Simulation summary

Within hybrid DFT (HSE06), MoHf3N4 (space group Pmm2, No. 25) is found to have a density of states within about 0.2 eV of the Fermi level of 0.276 states/eV per atom.

Within DFT (r2SCAN), AuPtLaAl (space group R3m, No. 160) is found to have an energy of formation of -0.99 eV per atom.

Within DFT-PBEsol, ZnLi2GeTe4 (space group I-42m, No. 121) is found to have a volume of 28.7 Å³ per atom.

Within DFT-PBEsol, RbK4CuO2S (space group P4/mmm) (remark: doubtful) is found to have a static permittivity of 9.4.

inverse Heusler GaFeMn2 (space group F-43m, No. 216) (biaxially strained by -2% in the (001) plane) was studied in hybrid DFT (HSE06), where its net moment equals 2.84 μB per atom. In the lab, unstrained GaFeMn2 (tetragonal Heusler (D0_22-type), I4/mmm) shows a saturation moment per atom of 0.1775 μB (5 K, magnetometry).

Within vdW-DF3-opt1, β-copper monoiodide (space group P-3m1, No. 164) (remark: without LO-TO splitting) is found to have a top optical phonon of 169 cm⁻¹. In the lab, CuI (F-43m) shows a highest zone-centre phonon of 133 cm⁻¹ (single crystal, 80 K, Raman).

Within evGW0@r2SCAN, HgMgNa2F6 (space group R3, No. 146) (-0.5% [1-100] uniaxial strain) is found to have a theoretical band gap of 7.10 eV.

SnNa2GeCl6 (space group R3, No. 146) was studied in hybrid DFT (HSE06), where its volume equals 32.0 Å³ per atom.

Ba2ScTiO6 (space group Fm-3m) was studied in DFT-PBEsol, where its energy of formation equals -3.08 eV per atom.

Within hybrid DFT (HSE06), CuAuRb2Se2 (space group C2/m, No. 12) (using the Rb2AuCuTe2 cell parameters) is found to have a theoretical smallest direct gap of 2.271 eV.

Al7AuLa2 (space group P-4m2, No. 115) was studied in SCAN, where its volume equals 20.7 Å³ per atom.

GaInAuCa (space group C2/m, No. 12) (1.5 GPa) was studied in HSE12, where its volume equals 21.3 Å³ per atom.